Computed values

## ordered Cd0.25Hg0.75Sn0.5Si0.5P2 in C2
optB86b-vdW results
remark: doubtful: it includes the strain energy of another functional's geometry
formation energy: 0.01 eV per atom

## LaSb in P63/mmc
PET-OMat-S (machine-learned potential) results
formation energy: -1.11 eV per atom
observed: LaSb (Fm-3m): formation enthalpy = -261.1 kJ/mol (300 K, direct-reaction isoperibol calorimetry)

## Hf2TiSe3Te3 in P3m1
r2SCAN+rVV10 results
remark: doubtful: it includes the strain energy of another functional's geometry
formation energy: -1.21 eV per atom

## KTlZn2As2 in P-3m1
SevenNet-l3i5 (machine-learned potential) results
formation energy: -0.32 eV per atom

## Sr2AgAuO4 in C2/m
MS2 results
remark: doubtful: it includes the strain energy of another functional's geometry
formation energy: -1.50 eV per atom

## IrCo5Al2 in Amm2
r2SCAN+rVV10 results
remark: doubtful: it includes the strain energy of another functional's geometry
formation energy: -0.20 eV per atom

## CaSnCd2O4 in P1
r2SCAN meta-GGA results
remark: doubtful: it includes the strain energy of another functional's geometry
formation energy: -1.68 eV per atom

## ordered In0.125Ga0.375Al0.5N in R3m
PET-OMat-S (machine-learned potential) results
formation energy: -0.86 eV per atom

## NbSn2S6 in C2/m
SOGGA results
remark: doubtful: it includes the strain energy of another functional's geometry
formation energy: -0.59 eV per atom

## TiNb3S6Se2 in R-3m
HSE06 hybrid DFT results
remark: doubtful: it includes the strain energy of another functional's geometry
formation energy: -1.10 eV per atom

## CrNiF6 in R-3
GAM results
formation energy: -2.18 eV per atom

## NiPdSi in P4/nmm
MS-PBEl results
formation energy: -0.66 eV per atom

## AgCuBr6 in P312
vdW-DF2 results
formation energy: -0.36 eV per atom

## ordered Hf0.8Zr0.2Se1.6Te0.4 in P3m1
rev-vdW-DF2 results
formation energy: -1.24 eV per atom

## Rb3K2CuAsP in R-3m, R-3m configuration, 0% heteroatomic pairs
r2SCAN meta-GGA results
formation energy: -0.41 eV per atom

## Ti3Ni in Pm-3n
HSE06 hybrid DFT results
remark: doubtful: it includes the strain energy of another functional's geometry
formation energy: -0.12 eV per atom